Crystal & Symmetry & Case & expt. & Theory & Remark & Result \\
\hline
CTe2 & Pbcn & +1.6% biaxial strain in the (001) plane & - & GW (G₀W₀@r2SCAN) & - & calculated energy band gap 2.54 eV \\
lanthanum iron oxide (LaFeO$_3$) & #167 & - & LaFeO3 (Pnma): formation enthalpy = -1351 kJ/mol (compiled experimental thermochemistry) & DFT (LDA) & doubtful: it includes the strain energy of another functional's geometry & E$_{form}$ -2.80 eV per atom \\
ordered Cd$_{0.75}$Mg$_{0.25}$Se & #160 & - & - & DFT (r2SCAN) & - & effective mass of electrons 0.13 m0 \\
calcium zirconium oxide (CaZrO$_3$) & #63 & - & - & MACE-MPA-0+D3(BJ) (machine-learned potential) & - & maximum phonon frequency at Γ (simulation cell) 770.6 1/cm \\